| formula | space group | system | method | mean atomic volume [Å3/atom] | expt. |
|---|---|---|---|---|---|
| tetragonal La2Au2Cd intermetallic | P4/mbm | - | DFT (r2SCAN) | 27 | - |
| hexagonal potassium hydride (KH) | P6_3/mmc | - | r2SCAN+rVV10 | 22 | KH (Fm-3m): volume = 23.15 Å³/atom (diffraction) |
| La2ThO4Te | P4/nmm | - | DFT (r2SCAN) | 19 | - |
| hexagonal LaAu5 intermetallic | P6/mmm | - | DFT (r2SCAN) | 21 | - |
| tetragonal BaCaSe (barium calcium selenide) | P4/nmm | - | DFT (r2SCAN) | 40 | - |
| rhombohedral trimagnesium diborate (Mg3(BO3)2) | R-3c | - | r2SCAN+rVV10 | 9 | Mg3(BO3)2 (Pnnm): volume = 9.29 Å³/atom (diffraction) |
| Na2SnF6 | P42/mnm | - | r2SCAN+rVV10 | 14 | - |
| Lu2SnC | P63/mmc | - | r2SCAN+rVV10 | 20 | - |
| BaZnGeF | P4/nmm | - | r2SCAN+rVV10 | 21 | - |
| cubic MgGa3 intermetallic | Pm-3m | - | DFT (r2SCAN) | 18 | - |
| tetragonal Li21Nb3Ga2Te4 (lithium niobium gallium telluride) | P4/nmm | spin-restricted | DFT (r2SCAN) | 21 | - |
| triclinic AlSbBr5 | P-1 | - | r2SCAN+D4 | 38 | - |
| orthorhombic LiZn5 intermetallic | Cmmm | - | DFT (r2SCAN) | 14 | - |
| Sr2Ti3O8 | Cmm2 | - | DFT (r2SCAN) | 12 | - |
| Ag2SbTe3 | P-3m1 | - | r2SCAN+rVV10 | 27 | - |
| rhombohedral Cs3Cu3P2 (cesium copper phosphide) | R-3m | - | r2SCAN+rVV10 | 28 | - |